When In2SrP2 (P63/mmc) is measured, the volume is 25.86 Å³/atom (90 K, diffraction). We ran r²SCAN on In₂SrP₂ [No. 166] and found that its volume per atom is 26.4 Å3/atom.
When t-ZrO₂ is calculated with r²SCAN, the largest principal effective mass of holes is 3.86 m_0, the splitting between the top two valence bands at the VBM is 0.18 eV, the minimum CB to CB+1 separation ΔE_min around the CBM is 0.45 eV and the minimum splitting between the top two valence bands near the VBM is 0.00 eV.
When HgSr₂F₆ [No. 71] is calculated with r²SCAN, the computed bandgap energy is 3.65 eV.
We ran HSE on α-AlLiO₂ [No. 166] and found that its computed minimum direct band gap is 8.64 eV.
When HgBiCsSe₃ [No. 63] is calculated with r2SCAN, of the electrons alone, the birefringence magnitude is 0.951 and the index of refraction is 2.841.
When VNbHgO₆ [No. 8] is calculated with r²SCAN, the clamped-ion dielectric permittivity ε(∞) is 5.32.
When RhPS [No. 198] is calculated with r²SCAN, the volume per atom is 15.2 Å3/atom.
We ran Boltzmann equation in PET-OMat, on a structure that the potential relaxed and DFT didn't on OsFe₂Ta₃Sb₃ [No. 119] (temperature: 300) and found that its average lattice thermal conductivity at 300 K from the Boltzmann transport equation with a machine-learned potential is 13.01 W/m·K, its lattice thermal conductivity along the most conductive direction at 300 K from the Boltzmann transport equation with a machine-learned potential is 14.65 W/m·K, its κ_L along the lowest-κ direction at 300 K (MLIP, BTE) is 9.73 W/m·K, its κ_L,max/κ_L,min at 300 K (MLIP, BTE) is 1.51, its MLIP-BTE average κ_lat at 300 K with no isotope scattering is 13.09 W/m·K and its phonon ⟨Γ/ω⟩ at 300 K (MLIP, BTE) is 0.5 %.